DFT results

formula; space group; case; method; remark; result; experimental value
anticotunnite Mg2Si; -; -; DFT-r2SCAN; -; volume 19.5 Å³/atom; Mg2Si (Fm-3m): volume = 21.22 Å³/atom (diffraction)
NaCaLuH6; P-6; -; DFT-PBEsol; -; calculated band gap 2.97 eV; -
C12H12Br4CuN2; P-1; +1.6% equibiaxial strain in (100); HSE06+D3(BJ); doubtful: a missing or small moment may come from starting with too little spin, or none; calculated band gap 0.00 eV; -
CdHgZnSe3; P3m1; constrained to the CdHgZnS3 lattice; WC; -; calculated band gap 0.15 eV; -
MnGe2F6; P-1; -; rev-vdW-DF2; -; net magnetic moment 0.56 μB/atom; -
MoPt5; P-62m; -; MACE-MPA-0 (machine-learned potential); -; "elastic constant C44 63.15 GPa; Poisson's ratio (Hill average) 0.361; longitudinal speed of sound in a polycrystal 4.372 km/s; transverse speed of sound in a polycrystal 2.038 km/s; elastic Debye temperature 273.3 K"; -
Na2BiSbO4; C2; -; DFT-PBEsol; doubtful; static dielectric constant 16.8; -
Mg3Cu2Zn2P4; P-3m1; uniaxial strain ε = -0.8% along [11-20]; PET-MAD-S 1.6 (machine-learned potential); -; "energy relative to the unstrained cell 0.394 meV/atom; uniaxial stress, positive in tension -1.006 GPa"; -
Tl2HfCl4Br2; C2/m; -; DFT-PBEsol; -; calculated band gap 3.30 eV; -
MoF3; Pm-3m; -; DFT-r2SCAN; -; largest spin moment on one atom 2.596 μB; MoF3 (distorted ReO3 type, R-3c): ordered moment = 3 μB (for Mo)
LaPdCuZn; R3m; -1.5% equibiaxial strain in (0001), other strain components zero; DFT-HSE06; -; "density of states within about 0.2 eV of the Fermi level 0.465 states/eV per atom; mean Fermi velocity 5.978 10⁵ m/s; energy relative to the unstrained cell 5.696 meV/atom; mean in-plane stress, positive in tension -2.995 GPa"; -
Nb3W6Mo2; C2/m; -; PET-OMat-S (machine-learned potential); -; volume 16.6 Å³/atom; -
FePd2PtNi4; P2/m; -; DFT-r2SCAN; -; "density 11.51 g/cm³; mean distance to the nearest neighbour 2.561 Å; lattice constant a 5.191 Å; lattice constant b 7.500 Å; lattice constant c 8.078 Å; β of the conventional cell 106.0 °"; -
CsLiCdSe2; Cm; -; PET-MAD-S 1.6 (machine-learned potential); -; "shear modulus (Hill average) 13.31 GPa; Young's modulus (Hill average) 33.11 GPa; highest zone-centre vibration of the computed cell 410.3 cm⁻¹; energy relative to the I-4m2 order 17.96 meV/atom; Poisson's ratio (Hill average) 0.243; longitudinal speed of sound in a polycrystal 2.890 km/s"; -
RbKZnSe; F-43m; -; DFT-HSE06; -; calculated band gap 2.40 eV; -
B3P2As; P3m1; -; evGW0@PBEsol; -; calculated band gap 1.83 eV; -